With r2SCAN0, we obtain for MgCr2O4 (space group Cmcm, no. 63) a volume of 9.2 Å³/atom. When MgCr2O4 (Fd-3m) is measured, the volume is 10.33 Å³/atom (diffraction). Calculations on CsDyZnTe3 (space group Cmcm, no. 63) with DFT (PBEsol) yield a volume of 34.9 Å³/atom. Experiment gives CsDyZnTe3 (Cmcm) a volume of 35.46 Å³/atom (153 K, diffraction).